Simulation summary

Measurements on MoN (P63mc) find a band gap of 0 eV (a metal, no gap).
Q: What does r²SCAN give for WC-type molybdenum mononitride (P-6m2)?
A: The calculated bandgap is 0.00 eV.

Task: estimate the GW (G0W0@HSE06) result for Si2Ge2N4SO (Cm) (SL with (m, n) = (2, 2)).
Answer: calculated bandgap 6.00 eV